DFT results

Crystal & Space group & System & Functional & Volume [Å³/atom] & experimental value \\
\hline
InAl$_3$O$_6$ & R32 & +2% (0001) biaxial strain & PET-OMAD-S+D3(BJ) (machine-learned potential) & 9.7 & - \\
WMoO$_6$ & Imma & - & PBEsol & 13.9 & - \\
FeCoNi & P3m1 & - & PBEsol & 10.6 & - \\
WMoO4 & Cmmm & - & PBE & 11.2 & - \\
MgMnTe$_2$ & P-4m2 & - & MACE-MPA-0+D3(BJ) (machine-learned potential) & 32.2 & - \\
gadolinium stannate (Gd$_2$Sn$_2$O$_7$) & Fd-3m & -4.5% (001) biaxial strain & PBE & 12.7 & - \\
La$_2$YLuO$_6$ & P3m1 & - & SevenNet-l3i5 (machine-learned potential) & 14.9 & - \\
InScN$_2$ & I-42d & - & LDA & 14.5 & - \\
B2 CoAl & Pm-3m & +2% biaxial strain in the (001) plane & r2SCAN & 11.5 & - \\
GeSi2O6 & C222 & +1.6% biaxial strain in the (010) plane & PBEsol & 15.0 & - \\
PbRu2HfO6 & P4/mmm & - & PBEsol & 11.5 & - \\
Ge3Si & P63mc & -0.8% biaxial strain in the (0001) plane & PBEsol & 21.8 & - \\
SnSi$_3$ & P3m1 & 1.5 GPa & PET-OMat-S (machine-learned potential) & 23.2 & - \\
magnesium sulfide (MgS) & P4/nmm & 2 GPa & MACE-MPA-0 (machine-learned potential) & 19.1 & MgS (Fm-3m) at ambient pressure: volume = 17.61 Å³/atom (diffraction) \\
zinc-blende indium antimonide & F-43m & - & MACE-MPA-0+D3(BJ) (machine-learned potential) & 34.8 & volume = 34.12 Å³/atom (diffraction) \\
CsAgO & Cmcm & - & MACE-MPA-0+D3(BJ) (machine-learned potential) & 29.5 & CsAgO (I4/m): volume = 27.01 Å³/atom (diffraction) \\